Simulation summary

Task: estimate the LDA result for CuCrO2 [R-3m].
Answer: maximum Gamma-point phonon wavenumber with the LO-TO correction 761 cm-1

Q: What does PBEsol give for CeB₆ [#221]?
A: The compressional wave velocity v_p is 8.28 km s⁻¹, the transverse elastic wave velocity is 4.94 km s⁻¹ and the Debye characteristic temperature is 731 K.
Experimentally, CeB6 (Pm-3m) has a Debye temperature of 381 K (298 K, from elastic constants).

Task: estimate the revPBE result for γ-CsPbI₃ [#62].
Answer: formation energy -1.0 eV atom⁻¹
When CsPbI3 (Pnma) is measured, the formation enthalpy is -538.9 kJ/mol (solution calorimetry in DMSO).

Task: estimate the rVV10 result for CoS2 [Pa-3].
Answer: unit-cell parameter a 5.583 angstrom
When it is measured, a = 5.536 Å (pyrite).

Q: What does r²SCAN+D4 give for GdCd₄O(BO₃)₃ [#8]?
A: The m_spin(Gd) is 6.84 Bohr magnetons.

Q: What does RPBE give for tetragonal Fe₂B?
A: The formation energy is -0.3 eV atom⁻¹.
When it is measured, the formation enthalpy is -71.2 kJ/mol (tetragonal).

Task: estimate the optB86b-vdW result for ZrI₃ [#59].
Answer: volume 37 A^3/atom
In the lab, ZrI3 (P63/mcm) shows a volume of 37.78 Å³/atom (diffraction).

Q: What does r²SCAN0 give for Fe₂Ge₃ [#116]?
A: The formation energy is 0.3 eV atom⁻¹.

Q: What does revTPSS give for monoclinic GeP?
A: The formation energy is 0.0 eV atom⁻¹.
In the lab, it shows a formation enthalpy of -21 kJ/mol (298.15 K).

Task: estimate the vdW-DF2 result for rutile-type NiF₂ (remark: in its own antiferromagnetic order).
Answer: net magnetic moment μ 0.0 μ_B/atom

Task: estimate the revPBE+D3 result for AgAuTe4 [P2/c] (remark: without LO-TO splitting).
Answer: highest-frequency Γ mode without LO–TO splitting 172 cm-1
Experimentally, it has a highest zone-centre phonon of 158 cm⁻¹ (300 K, polarized Raman).

Q: What does OFR2 give for HfAg [#129]?
A: The volume is 19 A^3/atom.

Task: estimate the SCAN result for frankdicksonite (BaF₂).
Answer: TO(Γ) frequency 189 cm-1
Experiment gives it a zone-centre TO phonon of 184 cm⁻¹ (fluorite, 298 K).

Task: estimate the r2SCAN result for RuSe₂ [#205].
Answer: atomization energy per atom 4.31 eV atom⁻¹
Experiment gives it a cohesive energy of 4.59 eV per atom (heats of formation).

Q: What does HSE06 give for 3C-SiC [F-43m]?
A: The formation energy is -0.3 eV atom⁻¹.
In experiments on it, the formation enthalpy is -73.1 kJ/mol, or -0.379 eV per atom (give or take 0.033, at 298 K).

Task: estimate the LAK result for D022 TiAl₃ [#139].
Answer: formation energy -0.4 eV atom⁻¹
As measured, it has a formation enthalpy of -34 kcal/mol.

Q: What does optB86b-vdW give for Ca5(BO3)3F [Cm]?
A: The volume is 13 A^3/atom.
As measured, it has a volume of 12.59 Å³/atom (diffraction).

Q: What does rev-vdW-DF2 give for Zn2PN3 [Cmc21]?
A: The volume is 11 A^3/atom.

Task: estimate the QSGW result for orthorhombic ZnSb [Pbca] (on the r2SCAN structure).
Answer: calculated min. direct gap 1.00 eV

Task: estimate the SCAN result for K₃CdB₅O₁₀ [#14].
Answer: formation energy -2.4 eV atom⁻¹

Task: estimate the r2SCAN result for antifluorite Na₂Se [#225].
Answer: formation energy -1.3 eV atom⁻¹
In the lab, Na2Se (Fm-3m) shows a formation enthalpy of -1.179 eV/atom (298 K).

Task: estimate the PBE0 result for Sr2SnSe5 [P21212] (on the r2SCAN+rVV10 structure).
Answer: calculated band gap 2.4 eV

Q: What does OFR2, Reuss's bound, as under hydrostatic pressure give for PbBi2S4 [Pnma]?
A: The B_0 is 42 GPa.
When it is measured, the bulk modulus is 43.9 GPa (galenobismutite, single crystal, single-crystal X-ray diffraction).

Q: What does PBE0 give for α-NaFeO2-type KBiSe₂ (based on the r²SCAN-rVV10 crystal structure)?
A: The calculated min. direct gap is 2.71 eV.
Experiment gives KBiSe2 (alloy, Fm-3m) a band gap of 0.84 eV (diffuse reflectance).